AlGa2AsTe2Se (space group Cm, no. 8)
functional: r²SCAN+rVV10
E_f: -0.49 eV atom⁻¹

CaGeO3 perovskite (space group Pnma, no. 62)
functional: G0W0 with the Bethe-Salpeter equation (from r²SCAN)
lowest direct exciton energy (G0W0+BSE): 4.27 eV
theoretical exciton binding energy E_b accounted for in the optical band gap: 0.33 eV

(001)-oriented BeTa4B3 surface (space group Pmm2, no. 25)
functional: BEEF-vdW, on RPBE's structures
BEEF-vdW oxygen adsorption energy E_ads: -1.29 eV

CuTb3GeSe7 (space group P63, no. 173)
functional: hybrid DFT (HSE06)
remark: 4f levels left out
theoretical VBM–CBM gap: 2.10 eV

stannite MnCu2GeTe4
functional: r²SCAN+rVV10
calculated density: 5.79 g/cm3
decomposition energy (negative if stable): 26 meV/atom
cohesive energy of the solid: 3.42 eV atom⁻¹

CsBSe3 (space group P21/c)
functional: DFT (r2SCAN)
electron effective mass for density of states calculations: 3.21 m₀
valence-band DOS effective mass: 2.28 m₀
closest approach in energy of the next band to the lowest conduction band in the vicinity of the CBM: 0.00 eV
m*_e along the lightest axis: 1.71 m₀
largest principal value of the conduction-band effective mass tensor: 3.78 m₀
energy separation between the CBM and the opposite-spin conduction band edge: 0.00 eV

ordered SiSe0.5S0.5 (space group Pmc21, no. 26)
functional: r²SCAN+D4
net magnetic moment μ: 0.00 μB/atom

Pd10Sr2H (space group Cmm2, no. 35)
functional: DFT (r2SCAN)
E_f: -0.37 eV atom⁻¹

RbAuBi2 (space group P2/m)
functional: r²SCAN+rVV10
equilibrium crystal shape (ECS) elongation: 1.19
particle flatness (Wulff model): 1.08
surface area fraction of the dominant form on the equilibrium crystal shape: 32 %
area-weighted mean surface energy from the Wulff construction: 0.378 J/m^2
formation energy of a 5 nm nanoparticle: -0.162 eV atom⁻¹
ECS sphericity: 0.92

Ti3Ni4Al2 (space group P-3m1)
functional: DFT (r2SCAN)
bulk modulus B: 165 GPa

H6O2HfF6 (space group P-1, no. 2), without spin polarization
functional: r²SCAN+rVV10
theoretical VBM–CBM gap: 8.01 eV

Co10Ba3O17 (space group R-3m, no. 166)
functional: r²SCAN+rVV10
E_f: -1.71 eV atom⁻¹

DyAsTe (space group Pnma, no. 62)
functional: HSE06+D3
average volume per atom: 23.5 Å³ per atom
experimental value: volume 24.71 Å³/atom (153 K, diffraction)

CaRb2F4 (space group I4/mmm, no. 139)
functional: r²SCAN+rVV10
E_f: -3.51 eV atom⁻¹

Pb3SnS4 (space group Pm-3m)
functional: hybrid DFT (HSE06)
theoretical VBM–CBM gap: 0.00 eV

ordered Cd0.75Zn0.25Te (space group P-43m, no. 215)
functional: HSE06+D3
theoretical minimum direct band gap: 1.83 eV
theoretical fundamental gap including spin–orbit effects: 1.52 eV
calculated density: 5.94 g/cm3
decomposition energy (negative if stable): 8 meV/atom

SrZrF6 (space group Cmme)
functional: hybrid DFT (HSE06)
theoretical VBM–CBM gap: 8.72 eV

SbAsTe3 (space group C2/m, no. 12)
functional: HSE06 with spin-orbit coupling
minimum direct gap minus fundamental gap from HSE06 with spin-orbit coupling: 0.10 eV
spin–orbit lowering of the HSE06 gap E_g: 0.15 eV

SnCu2BaSe4 (space group Ama2, no. 40)
functional: r²SCAN+rVV10
modulus of rigidity: 23 GPa
modulus of elasticity: 58 GPa

(0001)-oriented Cu2YP2 surface (space group P-3m1, no. 164), slab: large
functional: the study of adsorption in HSE06 (starting from r²SCAN's structures)
H adsorption energy (HSE06): -0.33 eV

MoTa2Ti (space group F-43m, no. 216)
functional: DFT (r2SCAN)
net magnetic moment μ: 0.00 μB/atom

ordered CuIn0.5Al0.5SeS (space group P1, no. 1)
functional: r²SCAN+rVV10
E_f: -0.72 eV atom⁻¹

Ta2CaO6 (space group Pnma, no. 62)
functional: evGW0 from r²SCAN
E_g^dir (evGW₀): 5.84 eV

IrSb7Te16F48 (space group P1, no. 1)
functional: r²SCAN+rVV10
modulus of rigidity: 7 GPa
modulus of elasticity: 18 GPa

orthorhombic GaLaO3, neutral O vacancy
functional: hybrid DFT (HSE06)
change in net spin moment caused by a single vacancy: 0.00 μ_B

SnCd3Cu6Ge2S12 (space group I-42m, no. 121)
functional: DFT (r2SCAN)
calculated density: 4.67 g/cm3
decomposition energy (negative if stable): 7 meV/atom
cohesive energy of the solid: 3.55 eV atom⁻¹

(110)-oriented ordered InSb0.125As0.875 surface (space group F-43m, no. 216)
functional: the study of adsorption in HSE06+D4 (starting from r²SCAN's structures)
remark: on one of two sides that nearly tie
HSE06+D4 adsorption energy of oxygen: 1.32 eV
HSE06+D4 adsorption energy of sulfur: 0.05 eV
HSE06+D4 adsorption energy difference (O minus S): 1.263 eV

InNaSi2O6 (space group C2/c, no. 15)
functional: the study of doping limits (r²SCAN, against HSE06's band edges)
n-type doping limit below the conduction band minimum: 0.68 eV

AgHg2AlSe4 (space group I-42m), interstitial Na
functional: a hydrogen-like model (on r²SCAN+rVV10's band mass)
remark: a hydrogen-like estimate
donor CTL below the CB minimum: 0.00 eV
deepest defect level measured from the nearest band edge: 0.00 eV

Tb2SrSe4 (space group Pnma, no. 62)
functional: hybrid DFT (HSE06)
remark: 4f levels left out
theoretical minimum direct band gap: 2.19 eV
theoretical fundamental gap including spin–orbit effects: 2.11 eV

Ta5Mo4Fe (space group P4/mmm)
functional: DFT (r2SCAN)
modulus of rigidity: 82 GPa
modulus of elasticity: 219 GPa

(131)-oriented GdKRb2I6 surface (space group C2, no. 5)
functional: r²SCAN+rVV10
specific surface energy: 0.19 J/m^2